C₄HClN₂S₂ in P2₁/c
functional: HSE06+D3(BJ)
lowest optical phonon at the zone centre (negative if imaginary): 24.45 cm⁻¹

CsMgBiBr₆ in P-31c
functional: PBEsol+D3(BJ)
calculated smallest direct gap: 3.635 eV

Ti₃Cu in Pm-3m, -0.5% biaxial strain in the (110) plane
functional: DFT (LDA)
volume: 14.5 Å³ per atom
observed: unstrained Ti3Cu (P4/mmm): volume = 15.53 Å³/atom (diffraction)

Li₈SnGeO₈ in Amm2
functional: rMGGAC
calculated band gap: 4.31 eV

UCo₂Ni₂In in Imm2
functional: DFT-r2SCAN
density of states within about 0.2 eV of the Fermi level: 0.732 states/eV per atom

TiNi₅Cu₂ in I4/mmm, -1.6% biaxial strain in the (001) plane
functional: EAM (force field)
energy relative to the unstrained cell: 3.448 meV/atom
mean in-plane stress, positive in tension: -3.088 GPa

Sn₉Si₂C in P3m1
functional: DFT-PBEsol
formation energy: 0.37 eV per atom

SrPtH₄ in Immm, +2.25% shear strain between [001] and [100]
functional: DFT-PBEsol
electron effective mass: 0.26 electron masses

Sc₈Sn₄TeSe₃ in R-3m
functional: PET-OMat-S (machine-learned potential)
shear modulus (Hill average): 25.42 GPa
Young's modulus (Hill average): 67.15 GPa
elastic constant C11: 85.93 GPa
elastic constant C12: 46.82 GPa
elastic constant C13: 49.90 GPa
elastic constant C33: 99.02 GPa

V5Si in Cmmm, +2% biaxial strain in the (001) plane
functional: DFT-r2SCAN
density of states within about 0.2 eV of the Fermi level: 0.818 states/eV per atom
energy relative to the unstrained cell: 8.681 meV/atom
mean in-plane stress, positive in tension: 5.700 GPa

Pd3Au3In2 in Pmmm, -1.5% uniaxial strain along [001]
functional: AM05
remark: doubtful: the k-mesh, or the interpolation on it, may be too coarse
density of states within about 0.2 eV of the Fermi level: 0.383 states/eV per atom

ZrSe₃ in P2₁/m
functional: r²SCAN+D3(BJ)
volume: 24.0 Å³ per atom
observed: volume = 23.74 Å³/atom (diffraction)